Computed values

compound  symmetry  system  method  remark  result  measured
SnGeSi2O8  P2  -  RS-DDH  -  computed widest gap near the Fermi level 5.989 eV; computed gap between filled and empty levels 5.989 eV  -
rubidium hexatitanate  C2/m  -  PBEsol  -  computed widest gap near the Fermi level 2.782 eV; computed gap between filled and empty levels 2.782 eV  -
Sr4GeS5  I4  neutral antisite S on the Ge sublattice (S_Ge), 40-atom supercell  HSE06  -  computed widest gap near the Fermi level 2.434 eV; computed gap between filled and empty levels 2.434 eV  -
magnesium iodide  P3m1  -  HSE06+D3(BJ)  -  computed widest gap near the Fermi level 4.403 eV; computed gap between filled and empty levels 4.403 eV  -
RbKAg2Te2  P-3m1  Co incorporated on the Ag sublattice (Co_Ag), substituted fraction x = 1/8  r2SCAN+rVV10  -  computed widest gap near the Fermi level 0.656 eV; computed gap between filled and empty levels 0.656 eV  -
K2GeSe3  P-1  P substituting for Se (site 1 of 3), 1 in 18  PBEsol  doubtful  computed widest gap near the Fermi level 0.896 eV  -
Mg3CdS2Se2  Cmm2  -  sX-LDA  -  computed widest gap near the Fermi level 2.702 eV; computed gap between filled and empty levels 2.702 eV  -
gamma-sodium molybdate  -  vanadium incorporated on the Mo sublattice, substituted fraction x = 1/4  DSH  -  computed widest gap near the Fermi level 3.943 eV; computed gap between filled and empty levels 2.879 eV; net spin moment of the cell 1 μB; largest spin moment on one atom 0.351 μB  undoped Na2MoO4 (Fd-3m): optical gap 4.57 eV (absorption edge from [F(R)hv]^2 plot, UV-Vis diffuse reflectance)
2H-ScCuO2  -  Mo incorporated on the Sc sublattice (Mo_Sc), substituted fraction x = 1/8  r2SCAN0  -  computed widest gap near the Fermi level 3.951 eV; computed gap between filled and empty levels 3.951 eV; net spin moment of the cell 3 μB; largest spin moment on one atom 2.012 μB  undoped ScCuO2 (phase not stated): optical gap 3.3 eV
VPt3S4Se4  -  In incorporated on the Pt sublattice (In_Pt) (next to 3 S and 3 Se) in a sheet, substituted fraction x = 1/9  HISS  doubtful  computed widest gap near the Fermi level 0.802 eV  -
ordered ZnSe0.2Te0.8  Cm  neutral antisite Zn on the Te sublattice (Zn_Te) (site 4 of 4), 30-atom supercell  PBEsol+D3  -  computed widest gap near the Fermi level 0.447 eV; computed gap between filled and empty levels 0.447 eV  -
Tl2Hg3Se4  C2/c  neutral Tl vacancy (V_Tl), 36-atom supercell  r2SCAN+SOC  -  computed widest gap near the Fermi level 1.409 eV; computed gap between filled and empty levels 0.000 eV  undoped Tl2Hg3Se4 (C2/c): optical gap 1.57 eV (at an unstated temperature)
Pb3SnSSe3  Amm2  neutral Sn vacancy, 32-atom cell  HSE06  doubtful: the cells may differ in a second way, such as a distortion that only some of them made, so their differences needn't come from the stated change  computed widest gap near the Fermi level 0.508 eV; computed gap between filled and empty levels 0.508 eV  -
Hf2Sn2S5Se3  P3m1  Cl incorporated on the S sublattice (Cl_S) (site 4 of 5), substituted fraction x = 1/15  r2SCAN+D3(BJ)  doubtful  computed widest gap near the Fermi level 0.530 eV  -
GaAl7P8  P-42m  neutral Al vacancy (site 2 of 4), 64-atom cell  HISS  doubtful  computed widest gap near the Fermi level 1.333 eV  -
chalcopyrite zinc silicon arsenide  -  Te incorporated on the As sublattice (Te_As), 12.5% Te doping  HSE06  -  computed widest gap near the Fermi level 0.846 eV; computed gap between filled and empty levels 0.000 eV  undoped ZnSiAs2 (I-42d): band gap 1.74 eV (experimental pseudodirect gap quoted from Landolt-Börnstein)